cubic WO₃, ε_[111] = -2.4%, uniaxial | MACE-MPA-0 (machine-learned potential) | lowest q = 0 optical phonon frequency ν_opt (minus sign if imaginary): -93.28 1/cm
Pb₂FeNbO₆ [P4/mmm, no. 123], (001)-plane biaxial strain: +0.8% | r2SCAN meta-GGA | net spin moment: 0.49 μ_B/atom
antiperovskite Mn₃GaC [Pm3̄m, no. 221], keeping the Mn₃AlC lattice | r2SCAN meta-GGA | density of states within about 0.2 eV of the Fermi energy: 0.744 states/eV per atom | spin polarization around the Fermi energy: -0.68 % | largest single-site spin moment (m_max): 2.781 Bohr magnetons; vs experimental value: unstrained Mn3GaC (Pm-3m): ordered moment = 1.54 μB (powder, for Mn, 150 K, neutron diffraction)
HfTa₃NbC₅ [Imm2, no. 44], (001)-plane biaxial strain: -0.75% | PET-OMat-S (machine-learned potential) | elastic strain energy: 2.357 meV/atom | average in-plane normal stress (+ tensile, − compressive): -4.415 GPa
Pb₂Si₃C₂Ge₃ [R3m, no. 160], keeping the Sn₂Si₃C₂Ge₃ lattice | DFT (PBE) | mean nearest-neighbour distance: 2.172 Å | mean first-shell distance ⟨R⟩ for the Pb site: 2.492 Å
Ta₄VC₅ [R3̄m, no. 166] | DFT (PBE) | density of states within about 0.2 eV of the Fermi energy: 0.384 states/eV per atom
Hf₃Ti₃N₄ [R32, no. 155] | DFT-LDA | density of states within about 0.2 eV of the Fermi energy: 0.421 states/eV per atom
RuVO₄ [Cmmm, no. 65] | AM05 | theoretical band gap E_g: 0.00 eV
NiHI [P6₃/mmc, no. 194], ε_[0001] = -1.5%, uniaxial | DFT (PBE) | a-axis length: 4.412 Å | cell parameter along the c axis: 6.360 Å | mass per unit volume: 5.780 g/cm^3 | mean nearest-neighbour distance: 1.909 Å | shortest H–neighbor distance in the first coordination shell: 1.590 Å | longest H bond length in the first coordination shell: 1.590 Å
LaBi2FeO6 [R3] | DFT-LDA (remark: doubtful: it includes the strain energy of another functional's geometry) | heat of formation: -1.80 eV/atom
SnGeSi₂O₈ [Pm, no. 6], (001)-plane biaxial strain: -1% | r2SCAN meta-GGA | theoretical smallest valence-to-conduction band gap at the same k-point: 3.166 eV
GeBiSbS₄ [I4̄m2, no. 119] | RPBE | cell volume per atom: 25.7 Å^3/atom
InGaAl₂N₄ [P4̄2m, no. 111] | DFT (PBEsol) | heat of formation: -0.80 eV/atom
YIn₅N₆ [P2/m, no. 10] | DFT (PBEsol) | mass per unit volume: 8.073 g/cm^3 | mean nearest-neighbour distance: 2.307 Å | a-axis length: 5.714 Å | b lattice parameter: 3.330 Å | cell parameter along the c axis: 8.075 Å | β angle of the conventional unit cell: 90.05 deg
Fe₂IrNi [P2/m, no. 10] | SevenNet-l3i5 (machine-learned potential) (remark: not the ground state) | G_H: 81.52 GPa | E_VRH: 223.6 GPa | Poisson's ratio (Voigt–Reuss–Hill average): 0.372 | longitudinal sound velocity v_l (polycrystalline): 5.648 km/s | polycrystalline shear wave velocity: 2.552 km/s | elastic Debye temperature θ_D: 373.9 K
Ge₂SbGaTe₅ [P3m1, no. 156], (0001)-plane biaxial strain: -4.5% | DFT-LDA | elastic strain energy: 30.16 meV/atom | average in-plane normal stress (+ tensile, − compressive): -4.175 GPa